Calculated properties

We ran r2SCAN+rVV10 on NbMoS2Se2 in P3m1, No. 156 (remark: doubtful: it includes the strain energy of another functional's geometry) and found that its heat of formation is -0.99 eV/atom. We ran GGA-PBE on W4Cr in R-3m, No. 166 (-2% biaxial strain in the (11-20) plane) and found that its near-Fermi-level density of states (DOS, window half-width ≈ 0.2 eV) is 0.541 states/eV per atom, its strain-induced change in total energy is 20.98 meV per atom and its mean in-plane stress σ_∥ (positive = tensile) is -11.15 GPa. We ran r²SCAN on wurtzite InP in P63mc, No. 186 and found that its V/N is 25.7 Å^3/atom. When InP (F-43m) is measured, the volume is 25.03 Å³/atom (diffraction). When pyrite-type HAlO2 is calculated with HSE06@PBE, the computed VBM–CBM gap is 7.33 eV.